DFT (PBEsol) gives Nb2O5 (C2/m) (+3% uniaxial strain along [001]) (remark: without LO-TO splitting) an ω_max(Γ) of 948 1/cm. As measured, unstrained Nb2O5 (N, C2/m) has a highest zone-centre phonon of 995 cm⁻¹ (298 K).
vdW-DF-cx gives CuAu-type NbIr (+0.8% biaxial strain in the (110) plane) an average volume per atom of 15.9 Å3/atom. Measurements on unstrained NbIr (P4/mmm) find a volume of 15.65 Å³/atom (diffraction).
SOGGA gives B1 InN (-2.4% biaxial strain in the (110) plane) a lowest Γ-point phonon frequency excluding acoustic modes (imaginary reported as negative) of 285.2 1/cm.
B3PW91 predicts that ordered Si0.5Sn0.5 (P-6m2) (-0.8% biaxial strain in the (0001) plane) has a computed band gap of 1.12 eV.
HSE06+D3(BJ) predicts that ordered HfTe0.5Se2.5 (Pm) has an alloy formation enthalpy from the P21/m parent compounds HfSe3 and HfTe3 of -0.614 meV/atom.
DFT (PBEsol) gives MgCd5S3Se3 (P3m1) an elastic tensor component C13 of 39.99 GPa, an elastic tensor component C33 of 86.10 GPa, an elastic tensor component C44 of 13.76 GPa, a Poisson's ratio ν_H in the Hill approximation of 0.368, a longitudinal wave velocity of the polycrystalline aggregate of 3.951 km/s and an aggregate shear-wave velocity V_S of 1.807 km/s.
DFT (r2SCAN) predicts that La2CoRh2Ni (C2/m) (+0.8% uniaxial strain along [010]) has an electronic density of states near the Fermi level (within about 0.2 eV) of 0.712 states/eV per atom, an E_strained − E_unstrained of 0.328 meV/atom and a uniaxial stress (+ tensile, − compressive) of 0.828 GPa.
DFT (r2SCAN) predicts that LaYCo (Immm) (+1.6% uniaxial strain along [100]) (remark: without LO-TO splitting) has an ω_max(Γ) of 179 1/cm.